Simulation summary

formula, space group, theory, remark, result, experiment
Co3Mg7O9, P4/mmm, r2SCAN, the magnetic order is undecided, "largest local moment 2.33 Bohr magnetons; μ_0M 0.45 T; abs((N_↑ − N_↓)/(N_↑ + N_↓)) at E_F 100 %; lowest energy among non-FM spin configurations, referenced to FM 0.0 meV per magnetic atom", -
WHfRa2O6, P4/mbm, r2SCAN+U, -, "largest local moment 0.89 Bohr magnetons; μ_0M 0.00 T; lowest energy among non-FM spin configurations, referenced to FM -86.7 meV per magnetic atom", -
Mg2EuF6, Fm-3m, r2SCAN, -, "largest local moment 6.88 Bohr magnetons; μ_0M 0.69 T; lowest energy among non-FM spin configurations, referenced to FM 0.8 meV per magnetic atom", -
Eu5O5Br3, P3m1, PBE, -, "largest local moment 6.37 Bohr magnetons; μ_0M 1.33 T; abs((N_↑ − N_↓)/(N_↑ + N_↓)) at E_F 100 %; lowest energy among non-FM spin configurations, referenced to FM 2 meV per magnetic atom", -
Mn3LiO4, I-42m, r2SCAN+U, -, largest local moment 4.05 Bohr magnetons; μ_0M 0.00 T, -
BeCuCs2F6, P21/m, r2SCAN, the magnetic order is undecided, "largest local moment 0.77 Bohr magnetons; μ_0M 0.06 T; lowest energy among non-FM spin configurations, referenced to FM 0.0 meV per magnetic atom", -
CoBaN, P63/mmc, r2SCAN, -, "largest local moment 1.35 Bohr magnetons; μ_0M 0.00 T; lowest energy among non-FM spin configurations, referenced to FM -336.3 meV per magnetic atom", -
alpha-Fe5LiO8, -, r2SCAN+U, the magnetic order is undecided, "largest local moment 3.92 Bohr magnetons; μ_0M 0.40 T; lowest energy among non-FM spin configurations, referenced to FM -265 meV per magnetic atom", saturation magnetisation 0.39 T (saturation)
Mn2O5P, C2/c, r2SCAN+U+rVV10, -, "largest local moment 4.21 Bohr magnetons; μ_0M 0.00 T; lowest energy among non-FM spin configurations, referenced to FM -34 meV per magnetic atom", -
CoLuSb, F-43m, r2SCAN, -, "largest local moment 1.10 Bohr magnetons; μ_0M 0.00 T; abs((N_↑ − N_↓)/(N_↑ + N_↓)) at E_F 0.0 %; lowest energy among non-FM spin configurations, referenced to FM -10 meV per magnetic atom", -
CuEu2O4, I4/mmm, r2SCAN, -, "largest local moment 5.95 Bohr magnetons; μ_0M 0.00 T; lowest energy among non-FM spin configurations, referenced to FM -17 meV per magnetic atom", -
CoPO4, P3121, r2SCAN, -, "largest local moment 2.84 Bohr magnetons; μ_0M 0.00 T; lowest energy among non-FM spin configurations, referenced to FM -12.7 meV per magnetic atom", "CoPO4 (Pnma): ordered moment 3.1 μB (for Co, neutron powder diffraction)"
Mo2S3O12, R-3, r2SCAN, -, "largest local moment 1.72 Bohr magnetons; μ_0M 0.00 T; lowest energy among non-FM spin configurations, referenced to FM -14.1 meV per magnetic atom", -
Cu(BF4)F2, C2/m, r2SCAN, -, "largest local moment 1.14 Bohr magnetons; μ_0M 0.00 T; lowest energy among non-FM spin configurations, referenced to FM -153 meV per magnetic atom", -
FeSr2N2, I4/mmm, r2SCAN, -, largest local moment 2.95 Bohr magnetons; μ_0M 0.50 T, -
MnVSe2, Fd-3m, r2SCAN, -, "largest local moment 4.37 Bohr magnetons; μ_0M 0.00 T; lowest energy among non-FM spin configurations, referenced to FM -58 meV per magnetic atom", -
Co2N, Fd-3m, r2SCAN, -, "largest local moment 1.10 Bohr magnetons; μ_0M 0.00 T; abs((N_↑ − N_↓)/(N_↑ + N_↓)) at E_F 0.0 %; lowest energy among non-FM spin configurations, referenced to FM -87 meV per magnetic atom", -
Ir2Yb, Fd-3m, r2SCAN, -, "largest local moment 0.43 Bohr magnetons; μ_0M 0.00 T; abs((N_↑ − N_↓)/(N_↑ + N_↓)) at E_F 0.0 %; lowest energy among non-FM spin configurations, referenced to FM -20 meV per magnetic atom", -
CrFeO4, I-4, r2SCAN+U, -, "largest local moment 3.70 Bohr magnetons; μ_0M 0.42 T; lowest energy among non-FM spin configurations, referenced to FM -158 meV per magnetic atom", -
Cr2Li5H13, C2/m, r2SCAN, -, "largest local moment 1.53 Bohr magnetons; μ_0M 0.00 T; lowest energy among non-FM spin configurations, referenced to FM -2 meV per magnetic atom", -
Ni2Pd4CuZn, P4/mmm, r2SCAN, -, largest local moment 1.12 Bohr magnetons; abs((N_↑ − N_↓)/(N_↑ + N_↓)) at E_F 74 %, -
SnCoZnSe4, I-42m, r2SCAN, -, "largest local moment 2.27 Bohr magnetons; μ_0M 0.00 T; lowest energy among non-FM spin configurations, referenced to FM -116 meV per magnetic atom", -
CoLiPO4, Cmcm, r2SCAN+U, -, "largest local moment 2.62 Bohr magnetons; μ_0M 0.00 T; lowest energy among non-FM spin configurations, referenced to FM -5 meV per magnetic atom", "CoLiPO4 (olivine, orthorhombic, Pnma): ordered moment 3.54 μB (single crystal, for Co, 2 K, single-crystal neutron diffraction), saturation moment per atom 0.5143 μB (along b, pulsed-field magnetization)"
Ba2EuB2O6, C2/m, r2SCAN, -, "largest local moment 6.67 Bohr magnetons; μ_0M 0.51 T; abs((N_↑ − N_↓)/(N_↑ + N_↓)) at E_F 91 %; lowest energy among non-FM spin configurations, referenced to FM 1 meV per magnetic atom", -